Computed values

vdW-DF3-opt2 predicts that a magnesium atom occupying an aluminum lattice site (Mg_Al) in antiperovskite AlTi3C (1 in 8) has a near-Fermi-level density of states (DOS, window half-width ≈ 0.4 eV) of 0.665 states/eV per atom.

r2SCAN+D3(BJ) predicts that a (010)-oriented monoclinic Cu2GeO3 surface (Cc) (15.9 Å film) (remark: doubtful: the cells may differ in a second way, such as a distortion that only some of them made, so their differences needn't come from the stated change) has a calculated E_g^dir of 0.284 eV.

r2SCAN meta-GGA gives monoclinic BaBiO3 (C2/m) an atomic volume of 16.6 Å^3/atom. In experiments on it, the volume is 16.51 Å³/atom (diffraction).

DFT (PBEsol) gives hexagonal Ti3Hf3GeSi2 (P-62m) an E_f of -0.78 eV atom⁻¹.

r2SCAN meta-GGA predicts that the (001) surface of YbPdZn (Pnma) (7.8 Å film) (remark: doubtful: the average over energy may be far from the value at the Fermi level itself, and can even change the other way) has a near-Fermi-level density of states (DOS, window half-width ≈ 0.2 eV) of 2.418 states/eV per atom.

DFT (PBEsol) predicts that tetragonal NpYSb2 (P4/mmm) has a theoretical density of 8.284 g/cm^3, a mean nearest-neighbor separation of 3.050 Å, a mean interatomic distance between neptunium and its 6 nearest neighbouring atoms of 3.056 Å and a mean interatomic distance between yttrium and its 6 nearest neighbouring atoms of 3.056 Å.

DFT (PBEsol) gives a chromium atom occupying a nickel lattice site (Cr_Ni) in monoclinic VNi2PO7 (Cm) (1 in 6) a net spin magnetic moment per cell of 12 Bohr magnetons.

HSE06 hybrid DFT gives a neutral titanium-site vacancy (V_Ti) (site 3 of 3) in monoclinic Ru7Nb2Ta2Ti3 (Pm) (28-atom cell, from the pure elements) (remark: doubtful: it includes the strain energy of another functional's geometry) a ΔE_f of 3.88 eV.

PBEsol+D3(BJ) gives a (110)-oriented cubic BiInAg surface (F-43m) (7.2 Å film) (remark: doubtful) a near-Fermi-level density of states (DOS, window half-width ≈ 0.2 eV) of 0.525 states/eV per atom.

PET-OMat-S (machine-learned potential) predicts that neutral nickel on the cobalt site (Ni_Co) (next to 8 Co and 4 Fe) in tetragonal NiCo5Fe2 (I4/mmm) (32-atom cell, from the pure elements) has a ΔE_f of -0.13 eV.

HSE06 hybrid DFT predicts that a neutral O vacancy (next to 1 Mn, 3 Na and 2 Sn) in Na2MnSnO4 (P2/m) (32-atom cell) has a net spin magnetic moment per cell of 18 Bohr magnetons and a max. atomic spin moment m_s of 4.524 Bohr magnetons.

r2SCAN+D3(BJ) gives Ti substituting for Sc in ScIn2N3 (P-3m1) (1 in 4) a substitution energy E_sub of 1.76 eV.

r2SCAN meta-GGA predicts that a neutral Mo vacancy in HfMoAs (P31m) (27-atom cell, from the pure elements) has a ΔE_f of 0.91 eV.

HSE06 hybrid DFT gives monoclinic Ni7Co2Fe3 (C2) (remark: doubtful: it includes the strain energy of another functional's geometry) an E_f of -0.21 eV atom⁻¹.

HSE06 hybrid DFT predicts that Hf3Zr2TaN6 (P3m1) has a near-Fermi-level density of states (DOS, window half-width ≈ 0.4 eV) of 0.219 states/eV per atom.

r2SCAN meta-GGA predicts that Sn substituting for Al (site 1 of 4) in GaAl2AsSb2 (P3m1) (1 in 16) has a cell length a of 4.264 Å, a cell parameter along the c axis of 20.93 Å, a mean dopant-site bond length (CN = 4) of 2.714 Å and a ΔV_atom/V_atom of 1.289 %.

vdW-DF-cx predicts that cubic BiPdCa (F-43m) has a near-Fermi-level density of states (DOS, window half-width ≈ 0.2 eV) of 0.720 states/eV per atom and a mean Fermi speed of 4.652 10⁵ m/s.

DFT (PBEsol) gives a (010)-oriented monoclinic Pb5SSe3Te surface (Cm) (6.5 Å film) a calculated E_g^dir of 0.716 eV.

r2SCAN meta-GGA gives trigonal Al8La3Sr (P3m1) a near-Fermi-level density of states (DOS, window half-width ≈ 0.4 eV) of 0.569 states/eV per atom.

HSE06 hybrid DFT predicts that a (110)-cut slab of MoNb (about 9 Å thick, with Ta for the outermost Nb) has a calculated energy gap of 0.00 eV.

DFT (PBEsol) gives a (111)-oriented cubic Al2Hf6N surface (Fm-3m) (5.0 Å film) a near-Fermi-level density of states (DOS, window half-width ≈ 0.2 eV) of 1.013 states/eV per atom.

BEEF-vdW predicts that a (001)-cut slab of IrLaGe2 (about 9 Å thick, with Pt for the outermost Ir) has a work function φ of 4.11 eV.

HSE06 hybrid DFT gives the (11-20) surface of CaNiO3 (R-3c) (5.3 Å film) a VBM depth below vacuum of 7.04 eV.

HSE06 hybrid DFT predicts that a manganese atom occupying an aluminum lattice site (Mn_Al) in AlTa2C MAX phase (12.5% Mn) has a near-Fermi-level density of states (DOS, window half-width ≈ 0.4 eV) of 0.269 states/eV per atom, a degree of spin polarisation around E_F of -0.97 %, a net spin magnetic moment per cell of 4.379 Bohr magnetons and a max. atomic spin moment m_s of 4.332 Bohr magnetons.

BEEF-vdW gives rhombohedral Zn2Pt4Sc7Zr (R-3m) (far pair) a near-Fermi-level density of states (DOS, window half-width ≈ 0.4 eV) of 0.830 states/eV per atom.

N12 predicts that a germanium atom occupying an aluminum lattice site (Ge_Al) (site 1 of 3) in monoclinic Al2GaSb3 (P2) (1 in 8) has a calculated gap between the highest occupied and lowest unoccupied levels of 0.000 eV.

HSE06 hybrid DFT predicts that K substituting for Sr in Sr3MoO6 (R-3) (1 in 12) has a cell length a of 9.817 Å, a cell parameter along the c axis of 11.47 Å, a mean dopant-site bond length (CN = 6) of 2.650 Å and a ΔV_atom/V_atom of 1.328 %.

r2SCAN meta-GGA predicts that a zinc atom occupying a gallium lattice site (Zn_Ga) in orthorhombic Sn3GaLa4 (Pmm2) (1 in 4) has a cell length a of 4.416 Å, a b-axis lattice constant of 4.792 Å, a cell parameter along the c axis of 11.88 Å, a mean dopant-site bond length (CN = 2) of 2.836 Å and a ΔV_atom/V_atom of 0.076 %.

r2SCAN meta-GGA predicts that a neutral silver-site vacancy (V_Ag) (12-fold site) in monoclinic Sn5Ag6 (C2/m) (33-atom cell) has a mean outward relaxation of the nearest neighbours around the defect of 0.014 Å and a max. displacement of host atoms of 0.453 Å.

HSE06+D3(BJ) gives an antimony atom occupying a selenium lattice site (Sb_Se) (site 4 of 4) in monoclinic TaZr2HfSe8 (C2/m) (1 in 16) (remark: doubtful: it includes the strain energy of another functional's geometry) a substitution energy E_sub of 2.55 eV.

r2SCAN meta-GGA gives a neutral nitrogen-site vacancy (v_N) (next to 6 Nb) in trigonal V2Nb3C2N3 (P3m1) (40-atom cell) a mean outward relaxation of the nearest neighbours around the defect of 0.022 Å and a max. displacement of host atoms of 0.024 Å.

PET-OMAD-S (machine-learned potential) predicts that tetragonal Sn3IrCa (I4mm) has an atomic volume of 24.6 Å^3/atom.